Crystal & Symmetry & System & Functional & Calculated least direct gap [eV] & observed \\
\hline
orthorhombic silver tungstate (Ag$_{2}$WO$_{4}$) & #34 & at the HSE06 geometry & an optimally tuned hybrid with spin-orbit coupling & 4.69 & optical gap 3.22 eV (at an unstated temperature, on a commercial sample) \\